Crystal & Space group & Method & Remark & Bulk modulus B [GPa] & experimental value \\
\hline
ordered InP$_{0.8}$Sb$_{0.2}$ & Imm2 & PBEsol & - & 60 & - \\
Zr5Ti4Ir4 & I4/m & PBEsol & - & 159 & - \\
Mn10FeNiCo8 & I4/mmm & PET-OMat-S (machine-learned potential) & - & 162 & - \\
Cu$_{2}$SiSe$_{2}$S & Cmc2$_{1}$ & PET-OMAD-S (machine-learned potential) & - & 77 & - \\
Fe4Co3PtNi2 & Amm2 & MACE-MPA-0 (machine-learned potential) & - & 177 & - \\
SnPb$_{2}$SSe$_{2}$ & P$\bar{3}$m1 & MACE-MPA-0 (machine-learned potential) & - & 46 & - \\
Cd2Ga8P8SeS & Pm & SevenNet-l3i5+D3(BJ) (machine-learned potential) & - & 73 & - \\
LuMgNO & P4/mmm & SevenNet-l3i5 (machine-learned potential) & - & 162 & - \\
BaMn2Al9 & P6/mmm & HSE06 & doubtful & 65 & - \\
ZnMoNbTi & P4mm & SevenNet-l3i5 (machine-learned potential) & - & 155 & - \\
Ni$_{7}$Ge$_{2}$Si & I4/mmm & PET-OMat-S (machine-learned potential) & - & 169 & - \\
ordered Hf$_{0.5}$Zr$_{0.5}$ZnGa$_{2}$ & I4/mmm & PET-OMat-S (machine-learned potential) & - & 99 & - \\
zinc gallium selenide & Fd$\bar{3}$m & PBEsol & - & 71 & ZnGa2Se4 (defect stannite, I-42m): bulk modulus 47 GPa (powder, 300 K, high-pressure X-ray diffraction) \\
Mg$_{3}$CaF$_{8}$ & Immm & PBEsol & - & 88 & - \\
MnCr$_{3}$O$_{8}$ & Cm & PBEsol & - & 189 & - \\
Ga$_{3}$AgBa & I4mm & PET-OMat-S (machine-learned potential) & - & 43 & - \\